{"formula": "Cs3TlF4", "sg": "Pm-3m, cubic", "xc": "r²SCAN+rVV10", "mean atomic volume [A^3/atom]": 25}
{"formula": "lithium scandium oxide", "sg": "Fd-3m, cubic", "xc": "r2SCAN", "mean atomic volume [A^3/atom]": 10}
{"formula": "lanthanum aluminum germanide", "sg": "I41md, tetragonal", "xc": "r2SCAN", "mean atomic volume [A^3/atom]": 24, "expt.": "volume 23.23 Å³/atom (diffraction)"}
{"formula": "praseodymium tribromide", "sg": "P63/m, hexagonal", "xc": "r²SCAN+rVV10", "mean atomic volume [A^3/atom]": 30, "expt.": "volume 29.59 Å³/atom (diffraction)"}
{"formula": "LiNH2", "sg": "Pnma", "xc": "r²SCAN+D3", "mean atomic volume [A^3/atom]": 8, "expt.": "LiNH2 (I-4): volume 8.15 Å³/atom (diffraction)"}
{"formula": "InTeI", "sg": "Pmmn, orthorhombic", "xc": "r²SCAN+rVV10", "mean atomic volume [A^3/atom]": 35, "expt.": "InTeI (P21/c): volume 38.96 Å³/atom (diffraction)"}
{"formula": "Ag3CuI3Br", "sg": "R3m, rhombohedral", "xc": "r²SCAN+rVV10", "mean atomic volume [A^3/atom]": 31}
{"formula": "niobium(V) bromide", "sg": "P-1, triclinic", "xc": "r²SCAN+rVV10", "mean atomic volume [A^3/atom]": 31, "expt.": "volume 30.28 Å³/atom (215 K, diffraction)"}